Calculated properties

LuFe2O4 (R-3m)
functional: DFT (PBEsol)
remark: in its own antiferromagnetic order
net spin moment: 0.00 Bohr magnetons per atom
observed: net moment 0.414 μB/atom (a saturated moment, from the magnetisation)

rock-salt europous oxide
functional: DFT (PBE)
net spin moment: 3.48 Bohr magnetons per atom
observed: saturation moment per atom 3.5 μB (NaCl type, 0 K)

yttrium indate (P63cm, #185)
functional: B3LYP
optical dielectric constant: 3.82

Ag8GeS6 (Pna21)
functional: LAK
atomic volume: 22.0 Å³ per atom
observed: volume 19.99 Å³/atom (diffraction)

hcp elemental gadolinium
functional: r2SCAN, Reuss's bound at 300 K
bulk modulus K: 37 GPa
observed: bulk modulus 38.3 GPa (measurement temperature between 1 and 300 K)

Yb2CdS4 (Fd-3m)
functional: r2SCAN+D3
lattice parameter a: 11.063 angstrom
observed: a = 11.072 Å (diffraction)

zircon-type dysprosium orthovanadate
functional: RPBE
second-order elastic constant C33: 277 GPa
second-order elastic constant C44: 42.8 GPa
second-order elastic constant C66: 19.3 GPa
observed: C66 15 GPa

chromium germanide Cr5Ge3 (I4/mcm, #140)
functional: B3LYP
heat of formation: 0.06 eV per atom